Computed values

monoclinic SnGe₂O₆ (#15)
functional: vdW-DF-C09
atomic volume: 13.1 Å^3/atom

monoclinic ordered Sn₀.₇₅Si₀.₂₅O₂ (#3)
functional: MACE-MPA-0 (machine-learned potential)
atomic volume: 11.1 Å^3/atom

hexagonal La₂Pd₄Ga₃Al₃ (#191)
functional: PET-MAD-S 1.6 (machine-learned potential)
atomic volume: 18.4 Å^3/atom

orthorhombic MgZnSnO₄ (#74)
functional: PBE
atomic volume: 11.8 Å^3/atom

MoWO6 (P4mm)
functional: PBE
atomic volume: 14.4 Å^3/atom

tetragonal Na₂Sn₅Bi (#139)
functional: MACE-MPA-0 (machine-learned potential)
atomic volume: 27.2 Å^3/atom

BaSrZrTiO6 (Pmmm)
functional: SevenNet-0 (machine-learned potential)
atomic volume: 13.9 Å^3/atom

trigonal Ga₃Al₃As₅N (#157)
functional: PBEsol
atomic volume: 20.1 Å^3/atom

rhombohedral ScIn₂GaN₄ (#166)
functional: SevenNet-l3i5+D3(BJ) (machine-learned potential)
atomic volume: 11.6 Å^3/atom

rhombohedral PbCSi₆ (#160)
functional: GFN1-xTB (tight binding)
atomic volume: 20.7 Å^3/atom

rhombohedral LiHF₂ (#166)
functional: SevenNet-l3i5 (machine-learned potential)
atomic volume: 8.9 Å^3/atom

monoclinic In₅GaAs₂P₄ (#6)
functional: LDA
atomic volume: 24.8 Å^3/atom

ilmenite CdSnO₃ (#148)
functional: PBEsol
atomic volume: 13.4 Å^3/atom

SnSi4C5 (Cm)
functional: PBE
atomic volume: 11.5 Å^3/atom

trigonal WMoSeTe₂S (#156)
functional: r2SCAN+rVV10
atomic volume: 22.3 Å^3/atom

rhombohedral ordered Mg₀.₅Zn₀.₅O (#160)
functional: PBE
atomic volume: 12.2 Å^3/atom

orthorhombic Ga₄PAs₂Sb (#25)
functional: GFN1-xTB (tight binding)
atomic volume: 24.7 Å^3/atom

monoclinic Li₂ZrO₃
functional: rigid-ion Morse (force field)
atomic volume: 10.1 Å^3/atom

A15 Nb₃Ge (#223)
functional: PBE
atomic volume: 17.1 Å^3/atom
experiment: volume = 17.25 Å³/atom (diffraction)

BiSbSeTe2 (C2/m)
functional: PET-MAD-S 1.6+D3(BJ) (machine-learned potential)
atomic volume: 31.9 Å^3/atom

FeSi-type RuSi (P213)
functional: MACE-MPA-0 (machine-learned potential)
atomic volume: 13.2 Å^3/atom

olivine LiFeAsO₄
functional: PBE
remark: not the ground state
atomic volume: 11.5 Å^3/atom

monoclinic Ca₂WN₂ (#12)
functional: PBE
atomic volume: 16.7 Å^3/atom

trigonal ordered Sn₀.₂₅Si₀.₇₅ (#156)
functional: PBEsol
atomic volume: 23.2 Å^3/atom

orthorhombic TiPdSi₂ (#26)
functional: r2SCAN
atomic volume: 14.8 Å^3/atom

orthorhombic W₅Mo (#65)
functional: PET-OMat-S (machine-learned potential)
atomic volume: 16.1 Å^3/atom

B2 MgLi
functional: MEAM (force field)
atomic volume: 19.8 Å^3/atom

Al4SbAs3 (P-43m)
functional: GFN1-xTB (tight binding)
atomic volume: 22.6 Å^3/atom

triclinic Mg₅Zn₃Se₆Te₂ (#1)
functional: PET-OMat-S+D3(BJ) (machine-learned potential)
atomic volume: 26.2 Å^3/atom

rhombohedral MgCdAl₃GaO₈ (#160)
functional: PBEsol
atomic volume: 10.3 Å^3/atom

WZ InAs
functional: PET-MAD-S 1.6 (machine-learned potential)
atomic volume: 28.4 Å^3/atom
experiment: InAs (F-43m): volume = 27.79 Å³/atom (diffraction)

cubic MgZnSc₄N₄F₄ (#216)
functional: PBE
atomic volume: 13.3 Å^3/atom